According to HSE06, AgIn$_2$AsS$_2$ (I$\bar{4}$m2) (pressure: 4 GPa) has a lattice constant a of 4.096 Å, a lattice constant c of 17.52 Å, a density of 5.384 g/cm³, a mean distance to the nearest neighbour of 2.495 Å, a shortest distance from S to its first shell of neighbours of 2.475 Å and a longest distance from S to its first shell of neighbours of 2.511 Å.

According to r²SCAN, BaHfBi$_2$ (R$\bar{3}$m) (-1% biaxial strain parallel to (0001)) has a lattice constant a of 4.412 Å, a lattice constant c of 24.11 Å, a density of 8.992 g/cm³, a mean distance to the nearest neighbour of 3.140 Å, a shortest distance from Ba to its first shell of neighbours of 3.495 Å and a longest distance from Ba to its first shell of neighbours of 3.495 Å.

According to r²SCAN, Na$_2$HOBr (P2$_1$/m) has a lattice constant a of 6.224 Å, a lattice constant b of 3.746 Å, a lattice constant c of 7.467 Å, a density of 2.860 g/cm³, a mean distance to the nearest neighbour of 1.867 Å and a β of the conventional cell of 107.6 °.

At the r²SCAN level, NbPd$_2$Al (P4/mmm) shows a lattice constant a of 2.863 Å, a lattice constant c of 7.360 Å, a density of 9.159 g/cm³, a mean distance to the nearest neighbour of 2.654 Å, a shortest distance from Al to its first shell of neighbours of 2.585 Å and a longest distance from Al to its first shell of neighbours of 2.863 Å.

At the HSE06 level, sodium wolframate (I$\bar{4}$2m) shows a lattice constant a of 5.619 Å, a lattice constant c of 8.528 Å, a density of 3.625 g/cm³ and a mean distance to the nearest neighbour of 1.934 Å.

At the r²SCAN level, 1T-palladium diselenide shows a lattice constant a of 3.758 Å, a lattice constant c of 5.030 Å, a density of 7.134 g/cm³, a mean distance to the nearest neighbour of 2.527 Å, a shortest distance from Pd to its first shell of neighbours of 2.527 Å and a longest distance from Pd to its first shell of neighbours of 2.527 Å. Measurements on PdSe2 (distorted pyrite-type orthorhombic, Pbca) find a density of 6.77 g/cm³.

According to r²SCAN, LaTeCl (Pnma) has a lattice constant a of 8.007 Å, a lattice constant b of 4.544 Å, a lattice constant c of 9.472 Å, a density of 5.820 g/cm³ and a mean distance to the nearest neighbour of 3.119 Å. When it is measured, a = 7.952, b = 4.508, c = 9.404 Å (X-ray diffraction, on the paper's own axes).

According to r²SCAN, Mn$_2$CoZn (P4mm) (pressure: 5 GPa) has a lattice constant a of 2.945 Å, a lattice constant c of 5.820 Å, a density of 7.705 g/cm³, a mean distance to the nearest neighbour of 2.489 Å, a shortest distance from Co to its first shell of neighbours of 2.433 Å and a longest distance from Co to its first shell of neighbours of 2.945 Å.

At the r²SCAN level, TiW2N3 (Cm) shows a lattice constant a of 7.484 Å, a lattice constant b of 2.857 Å, a lattice constant c of 5.683 Å, a density of 12.78 g/cm³, a mean distance to the nearest neighbour of 2.149 Å and a β of the conventional cell of 101.9 °.

At the PBEsol level, NaNO3 (R32) shows a lattice constant a of 5.064 Å, a lattice constant c of 8.718 Å, a density of 2.187 g/cm³ and a mean distance to the nearest neighbour of 1.491 Å. When NaNO3 (soda-niter, R-3c) is measured, the density is 2.261 g/cm³.

At the r²SCAN level, K3GeSe3 (C2/m) (-1.2% biaxial strain in the (010) plane) shows a lattice constant a of 8.976 Å, a lattice constant b of 13.02 Å, a lattice constant c of 8.372 Å, a density of 3.244 g/cm³, a mean distance to the nearest neighbour of 2.758 Å and a shortest distance from Se to its first shell of neighbours of 2.362 Å. Experiment gives unstrained K3GeSe3 (phase not stated) a density of 3.21 g/cm³ (single crystal, calculated from X-ray cell).

At the r²SCAN level, MnSn (P6/mmm) shows a lattice constant a of 5.380 Å, a lattice constant c of 4.540 Å, a density of 7.601 g/cm³ and a mean distance to the nearest neighbour of 2.710 Å.

According to r²SCAN, Ta$_2$NbMo$_3$C$_3$ (P3m1) has a lattice constant a of 3.096 Å, a lattice constant c of 14.27 Å, a density of 10.92 g/cm³ and a mean distance to the nearest neighbour of 2.142 Å.

At the HSE06 level, AcCuF$_6$ (C2/m) (pressure: 7.5 GPa) shows a lattice constant a of 6.057 Å, a lattice constant b of 7.002 Å, a lattice constant c of 4.627 Å, a density of 7.020 g/cm³, a mean distance to the nearest neighbour of 1.945 Å and a shortest distance from Ac to its first shell of neighbours of 2.592 Å.

At the r²SCAN level, FeNi$_2$HgN (P4/mmm) shows a lattice constant a of 3.922 Å, a lattice constant c of 3.794 Å, a density of 11.04 g/cm³, a mean distance to the nearest neighbour of 2.089 Å and a mean distance from Hg to its 12 nearest neighbours of 2.743 Å.

At the r²SCAN level, Re4S4Te3Se (R3m) (+1% biaxial strain in the (0001) plane) shows a lattice constant a of 7.113 Å, a lattice constant c of 17.52 Å, a density of 8.662 g/cm³, a mean distance to the nearest neighbour of 2.478 Å, a shortest distance from Te to its first shell of neighbours of 2.808 Å and a longest distance from Te to its first shell of neighbours of 2.812 Å.